{"compound": "LuAuO2", "space_group": "R-3m", "method": "vdW-DF-C09", "cell volume per atom [Å³ per atom]": 15.5}
{"compound": "hexagonal UPdGe", "space_group": "P-62m", "method": "SevenNet-0 (machine-learned potential)", "cell volume per atom [Å³ per atom]": 19.7}
{"compound": "monoclinic magnesium antimonate", "space_group": "C2/m", "method": "PBEsol", "ΔH_f [eV per atom]": -1.69, "lab value": "MgSb2O6 (bystromite (tetragonal), P42/mnm): formation enthalpy = -1743 kJ/mol, or -2.007 eV/atom (powder, 298.15 K, high-temperature oxide melt solution calorimetry)"}
{"compound": "tetragonal Ba5AuZn4", "space_group": "P4/mmm", "method": "HSE06", "calculated VBM–CBM gap [eV]": 0.00}
{"compound": "ScVCu4Ga2", "space_group": "P4/mmm", "method": "rMS-RPBEl", "remark": "not the ground state; doubtful: it includes the strain energy of another functional's geometry", "ΔH_f [eV per atom]": -0.12}
{"compound": "orthorhombic Pt2Ag", "space_group": "Cmcm", "method": "SevenNet-0 (machine-learned potential)", "ΔH_f [eV per atom]": 0.06}
{"compound": "tetragonal TiCr2Pt9", "space_group": "P4/mmm", "method": "AM05", "magnetic moment [μ_B/atom]": 0.46}
{"compound": "orthorhombic Cu2MgCl4", "space_group": "Aem2", "method": "PBEsol+D3(BJ)", "remark": "doubtful: it includes the strain energy of another functional's geometry", "ΔH_f [eV per atom]": -1.00}
{"compound": "rhombohedral RbNa2Au3BiP", "space_group": "R3m", "method": "PBEsol", "remark": "doubtful: the gap is so narrow that the bands may be inverted", "hole conductivity effective mass (directional harmonic mean) [m0]": 0.104}
{"compound": "orthorhombic Ba3VN3", "space_group": "Cmcm", "method": "PBEsol", "ΔH_f [eV per atom]": -0.88}
{"compound": "hexagonal Hf2CuCo3", "space_group": "P63/mmc", "method": "r²SCAN", "crystallographic density D_x [g/cm3]": 11.88, "mean NN distance [angstrom]": 2.546, "a-axis length [angstrom]": 4.843, "lattice constant c [angstrom]": 8.218, "average Cu-site bond length (6 nearest neighbors) [angstrom]": 2.503}
{"compound": "rhombohedral HgZn4SSe4", "space_group": "R3m", "method": "Stillinger-Weber (force field)", "remark": "without LO-TO splitting", "top zone-centre optical mode [cm^-1]": 431}
{"compound": "triclinic CuInSnTeSe3", "space_group": "P1", "system": "-1.2% strain applied along the [010] axis", "method": "r²SCAN", "cell volume per atom [Å³ per atom]": 28.3}
{"compound": "tetragonal FeIrO4", "space_group": "I41md", "method": "r²SCAN", "magnetic moment [μ_B/atom]": 0.28}
{"compound": "Ge4SeTe3", "space_group": "Pmc21", "method": "LDA+SOC", "hole conductivity effective mass (directional harmonic mean) [m0]": 0.167}
{"compound": "hexagonal NaAuSe", "space_group": "P63/mmc", "method": "PET-MAD-S 1.6 (machine-learned potential)", "lowest q = 0 optical phonon frequency ν_opt (minus sign if imaginary) [cm^-1]": 27.01}
{"compound": "monoclinic Ta2SnTe6", "space_group": "C2/m", "method": "rMS-RPBEl", "remark": "doubtful: it includes the strain energy of another functional's geometry", "ΔH_f [eV per atom]": -0.25}
{"compound": "rhombohedral In4Ga3P5Sb2", "space_group": "R3m", "method": "PET-OMat-S (machine-learned potential)", "remark": "without LO-TO splitting", "top zone-centre optical mode [cm^-1]": 239}
{"compound": "CoAg2Sn4", "space_group": "C2/m", "method": "PBEsol", "density of states within about 0.2 eV of the Fermi energy [states/eV per atom]": 0.367, "G_VRH [GPa]": 39.74, "Young's modulus (Voigt–Reuss–Hill average) [GPa]": 103.4, "polycrystalline Poisson's ratio ν (Hill average)": 0.301, "aggregate compressional wave velocity V_P [km/s]": 4.018, "polycrystalline transverse sound velocity [km/s]": 2.143}
{"compound": "monoclinic TlCuCdS2", "space_group": "P2/c", "method": "PBEsol", "crystallographic density D_x [g/cm3]": 6.199, "mean NN distance [angstrom]": 2.424, "a-axis length [angstrom]": 6.935, "lattice constant b [angstrom]": 5.060, "lattice constant c [angstrom]": 7.004, "β angle of the conventional unit cell [°]": 104.4}
{"compound": "cubic SrCu3Si4O12", "space_group": "Im-3", "method": "PBEsol", "remark": "doubtful: two programs disagree under PBEsol", "polycrystalline Poisson's ratio ν (Hill average)": 0.231, "aggregate compressional wave velocity V_P [km/s]": 9.211}
{"compound": "rhombohedral TaNb3Fe8", "space_group": "R3m", "system": "FM ordering", "method": "r²SCAN", "a-axis length [angstrom]": 4.868, "lattice constant c [angstrom]": 23.85, "crystallographic density D_x [g/cm3]": 9.225, "mean NN distance [angstrom]": 2.569}
{"compound": "monoclinic In2Ga2GeO8", "space_group": "C2/m", "method": "PBEsol", "calculated VBM–CBM gap [eV]": 1.52}
{"compound": "rhombohedral Ba2BiTaO6", "space_group": "R-3", "system": "+1.2% shear, axes [1-100] and [0001]", "method": "LDA", "remark": "doubtful", "hole conductivity effective mass (directional harmonic mean) [m0]": 0.413}